Simulation summary

CdI2-type silicon disulfide, ε = +1% along [11-20], all other strain components zero by ωB97X -> calculated minimum direct band gap 7.539 eV
PbSi3 (space group Fmm2) by DFT-r2SCAN -> crystal density 4.709 g cm⁻³, avg. NN distance r<sub>NN</sub> 2.428 angstrom, lattice parameter a 4.060 angstrom, lattice parameter b 9.721 angstrom, unit cell dimension c 10.42 angstrom, mean distance between the lead site and the 4 closest atoms 2.661 angstrom
InGa<sub>2</sub>AlSb<sub>4</sub> (space group I-4), uniaxial [110] strain of +2% by DFT-r2SCAN (remark: without LO-TO splitting) -> highest Γ-point phonon frequency 297 cm-1
Zr2As2S (space group I4/mmm) by DFT-HSE06 -> calculated energy band gap 0.00 eV
WAlSeS<sub>3</sub> (space group Amm2) by DFT-HSE06 -> formation energy from the elements -0.50 eV per atom
Cr2AlB (space group P63/mmc) by DFT-HSE06 -> electronic DOS in a window of about ±0.2 eV centered on the Fermi energy 0.185 states/eV per atom
Ta<sub>4</sub>WCr (space group P4/mmm) by PET-OMat-S (machine-learned potential) -> V/N 16.8 Å³/atom
Ta<sub>2</sub>CuAl<sub>5</sub> (space group P4/mmm) by DFT (LDA) -> formation energy from the elements -0.21 eV per atom
W<sub>2</sub>Co<sub>3</sub>Cu (space group R-3m), at the lattice parameters of Nb<sub>2</sub>Co<sub>3</sub>Cu by DFT-PBEsol -> net magnetic moment μ 0.29 μ_B/atom
MgScIrPb (space group F-43m) by DFT (LDA) -> V/N 17.6 Å³/atom
CsAuS2 (space group P4/mbm) by DFT-PBEsol -> elastic stiffness coefficient c<sub>13</sub> 12.82 GPa, elastic stiffness coefficient c<sub>33</sub> 113.1 GPa, elastic stiffness coefficient c<sub>44</sub> 11.87 GPa, Poisson's ratio from the Hill-averaged bulk and shear moduli 0.286, longitudinal wave velocity of the polycrystalline aggregate 2.737 km s⁻¹, transverse elastic wave velocity in the polycrystal 1.498 km s⁻¹
YCuPb<sub>5</sub> (space group P4/mmm) by r2SCAN+rVV10+SOC -> electronic DOS in a window of about ±0.2 eV centered on the Fermi energy 0.440 states/eV per atom
HfMo2C3 (space group P-3m1) by DFT-r2SCAN -> crystal density 10.26 g cm⁻³, avg. NN distance r<sub>NN</sub> 2.206 angstrom, lattice parameter a 3.130 angstrom, unit cell dimension c 7.752 angstrom, mean distance between the molybdenum site and the 6 closest atoms 2.199 angstrom
GaAl<sub>2</sub>PAs<sub>2</sub> (space group I-4m2) by DFT-PBEsol (remark: without LO-TO splitting) -> highest Γ-point phonon frequency 413 cm-1
Zn<sub>3</sub>WN<sub>4</sub> (space group I-42m) by DFT-PBEsol -> V/N 12.0 Å³/atom
BaPdPbSi<sub>2</sub> (space group I4mm) by DFT-PBEsol -> formation energy from the elements -0.46 eV per atom
BaAuZn<sub>2</sub>Si (space group I4mm) by DFT-PBEsol -> bulk modulus K 73 GPa
Yb<sub>2</sub>ScInO (space group P4/mmm) by OFR2 -> electronic DOS in a window of about ±0.2 eV centered on the Fermi energy 0.237 states/eV per atom
Mg<sub>3</sub>Hf<sub>2</sub>ZrIr<sub>3</sub>Al<sub>3</sub> (space group Imm2) by DFT-r2SCAN -> V/N 16.4 Å³/atom
Ge<sub>3</sub>Si<sub>7</sub> (space group Imm2), at the lattice parameters of Sn<sub>3</sub>Si<sub>7</sub> by DFT-r2SCAN (remark: without LO-TO splitting) -> highest Γ-point phonon frequency 438 cm-1 [measured: Ge3Si7 (alloy, Fd-3m): highest zone-centre phonon = 499 cm⁻¹ (film, Raman)]
BaLuO6I (space group P312), +2% biaxial strain in the (0001) plane by DFT-PBEsol -> lowest zone-center optical phonon frequency (negative if imaginary) 75.68 cm-1
Ru<sub>2</sub>Co<sub>2</sub>Ni (space group P2/m), biaxially strained by -3% in the (001) plane by PBEsol+SOC -> calculated energy band gap 0.00 eV
MoSiGe (space group P3212), at 3 GPa by DFT-HSE06 -> calculated energy band gap 0.49 eV
AlBN2 (space group R3m), -0.8% uniaxial strain along [0001] by DFT-PBEsol -> E(ε) − E(0) 1.080 meV atom⁻¹, uniaxial tensile stress (negative in compression) -5.196 GPa